First-principles data

With PBEsol, we obtain for B2AsP (Cm) a bulk elastic modulus of 155 GPa.
With DD-RSH-CAM, we obtain for orthorhombic LiSb3O4Cl2 (Amm2, No. 38) a calculated band gap of 3.5 eV.
In experiments on PbS (Fm-3m), the volume is 25.91 Å³/atom (150 K, diffraction). With HSE06, we obtain for galena (lead monosulfide) an atomic volume of 27 Å³ per atom.
With PBEsol, we obtain for tetragonal Au3Cd2 (I4/mmm, No. 139) (remark: doubtful: it relaxed to a cell whose proportions differ from the given one's by over 8%; without LO-TO splitting) a maximum zone-center phonon frequency (no LO-TO splitting) of 142 cm⁻¹.
Calculations on CsCl-type PdLi (Pm-3m, No. 221) with HSEsol yield an electronic DOS in a window of about ±0.2 eV centered on the Fermi energy of 0.186 states/eV per atom and a Fermi-surface average of vF of 11.52 10⁵ m/s.
Calculations on tetragonal Hf2WPd (P4/mmm, No. 123) (uniaxial strain ∥ [110]: +3%) with r2SCAN yield an atomic volume of 18 Å³ per atom.
With HSE06, we obtain for Na2Al2OSe3 (C2) a ΔHf of -1.5 eV atom⁻¹.
With HSE06, we obtain for orthorhombic InGa2AlSb4 (Amm2, No. 38) (under biaxial strain of -2% in the (100) plane) a calculated band gap of 0.8 eV.
With HSE06, we obtain for Rb2SBr4 (I4/mmm) a ΔHf of -1.1 eV atom⁻¹.
With PBEsol, we obtain for tetragonal HfNiSi (P4/nmm, No. 129) a bulk elastic modulus of 178 GPa.
With HISS, we obtain for orthorhombic Ti2TaSn (Cmcm, No. 63) a calculated band gap of 0.0 eV.
Calculations on tetragonal BeGaAlSe4 (I-4, No. 82) (under biaxial strain of +1.6% in the (001) plane) with B3LYP+SOC yield a calculated Eg (direct) of 2.625 eV, an energy relative to the unstrained structure of 2.866 meV atom⁻¹ and a mean in-plane stress σ∥ (positive = tensile) of 1.185 GPa.
Calculations on MgAg2TiS4 (I-4) with PBEsol+DMFT yield a calculated band gap of 1.3 eV.
With HSE06, we obtain for trigonal YbIn2Sb2 (P-3m1, No. 164) an electronic DOS in a window of about ±0.2 eV centered on the Fermi energy of 0.477 states/eV per atom.
With rVV10, we obtain for TiPt2S3Se3 (P3m1) an electronic DOS in a window of about ±0.2 eV centered on the Fermi energy of 0.170 states/eV per atom, a Hill-averaged shear modulus GH of 28.64 GPa, a Hill-averaged Young's modulus of 71.24 GPa, an elastic stiffness coefficient c11 of 148.5 GPa, an elastic stiffness coefficient c12 of 44.44 GPa and an elastic stiffness coefficient c13 of 25.84 GPa.
Calculations on Cs2KRbPt2C4 (Cm) (-1% biaxial strain in the (010) plane) with HSE06 yield a first-shell Rb bond distance (max.) of 3.943 Å and a lattice strain Δd/d0 of the (010) planes of 0.797 %.